| formula | space group | case | measured | theory | result |
|---|---|---|---|---|---|
| MoVN$_2$ | No. 187 | - | - | PBEsol | atomic volume 9.1 A^3/atom |
| Ge$_2$SiC | No. 187 | - | - | LDA | atomic volume 19.2 A^3/atom |
| Sb2STe2 | C2/m | +2.25% shear strain between [010] and [100] | - | PBE+D3(BJ) | average nearest-neighbour interatomic distance 2.816 angstrom; d$_{min}$(Sb–first shell) 2.641 angstrom; distance from Sb to its farthest first-shell neighbor 3.162 angstrom |
| Sn | No. 194 | - | Sn (I41/amd): volume = 27.05 Å³/atom (diffraction) | LDA | atomic volume 34.2 A^3/atom |
| Sr2HfTiO6 | P4/m | -1.5% uniaxial strain along [001] | - | SevenNet-0 (machine-learned potential) | atomic volume 13.1 A^3/atom |
| VMnAs$_2$Br$_2$ | No. 6 | at 1.5 GPa | - | PBEsol | magnetic moment per atom 0.62 μ_B/atom |
| VTiO$_4$ | No. 119 | - | - | PBE | atomic volume 11.3 A^3/atom |
| Mn6ZnGeC2 | P4/mmm | +1% uniaxial strain along [001] | - | PBE | density of states N(E) averaged over approximately E$_F$ ± 0.2 eV 0.731 states/eV per atom; spin polarization near the Fermi level -38.68 %; maximum site-projected spin moment 1.601 Bohr magnetons |